| Crystal | Symmetry | experimental value | Method | Average volume per atom [Å³/atom] |
|---|---|---|---|---|
| Mo$_{14}$Al$_{11}$B$_{14}$ | Cmmm | - | r2SCAN | 11.4 |
| LiAl(CO3)2 | R-3 | - | r2SCAN+rVV10 | 8.5 |
| PdTl$_2$ | I4/mcm | volume = 21.58 Å³/atom (diffraction) | r2SCAN | 22.5 |
| Ag$_2$MoO$_5$ | P$\bar{1}$ | - | r2SCAN+U | 14.3 |
| Ba$_2$Y$_2$Si$_2$O$_9$ | P2$_1$/c | - | r2SCAN | 15.4 |
| Mn8Pt7Be | I4/mmm | - | r2SCAN | 14.4 |
| Co$_3$Ir$_5$ | C2/c | - | r2SCAN | 13.1 |
| CaIr$_2$Si$_2$ | I4/mmm | - | r2SCAN | 16.7 |
| HgCd$_2$Te$_2$Se | Cmc2$_1$ | - | r2SCAN+rVV10 | 32.6 |
| Sr$_7$Mn$_{16}$GeF$_{48}$ | P31m | - | HSE06 | 15.3 |
| RbIO3 | R3m | RbIO3 (Pm-3m): volume = 18.47 Å³/atom (diffraction) | r2SCAN | 18.7 |
| Ti$_4$MnCu$_3$Cd$_2$ | P4mm | - | r2SCAN | 15.2 |
| Hf$_6$C$_2$N$_5$ | P$\bar{3}$m1 | - | r2SCAN | 11.8 |
| HfZn2Al | P4/mmm | - | r2SCAN | 16.1 |
| Gd$_3$O(CO$_3$)$_3$(OH) | C2 | - | r2SCAN | 11.1 |
| Ag$_5$ScIn$_4$Se$_{10}$ | I$\bar{4}$2d | - | r2SCAN+rVV10 | 27.6 |